Simulation summary

orthorhombic Zr2HfO5Te (Pmmn)
functional: r²SCAN+rVV10
crystallographic density Dx: 7.58 g cm⁻³
formation energy ΔEcp relative to the most competing phases: 46 meV per atom
energy of cohesion: 7.25 eV atom⁻¹

hexagonal Zr3MgSb5 (P63/mcm)
functional: r2SCAN meta-GGA
volume: 23 Å3/atom

CoMnPN3 (P21)
functional: a test of r²SCAN+rVV10's magnetic order (no splitting calculated)
HSE06 mean altermagnetic band splitting: 0.000 eV

tetragonal NiPr2O4 (I4/mmm)
functional: r²SCAN+U
heat of formation: -2.9 eV atom⁻¹

cubic Laves phase Pd2Eu
functional: r2SCAN meta-GGA
shear modulus: 39 GPa
elastic modulus (E): 104 GPa

AgYF4 (I4/mcm)
functional: r2SCAN meta-GGA
computed bandgap energy: 2.8 eV

orthorhombic arsenic trioxide (As2O3) (P212121)
functional: r²SCAN+D4
volume: 17 Å3/atom
experiment: As2O3 (P21/c): volume = 15.41 Å³/atom (diffraction)

monoclinic NaK2As7 (Cc)
functional: r2SCAN meta-GGA
computed bandgap energy: 1.7 eV

AgGaI4 (I-4)
functional: r²SCAN+rVV10
volume: 38 Å3/atom

Li4Fe3AlO8 (R-3m)
functional: r²SCAN+U
crystallographic density Dx: 4.11 g cm⁻³

KSbN2 (R-3m)
functional: r2SCAN meta-GGA
volume: 14 Å3/atom

Li5SbO5 (C2/m)
functional: DFT (PBE)
magnetic moment: 0.0 μB/atom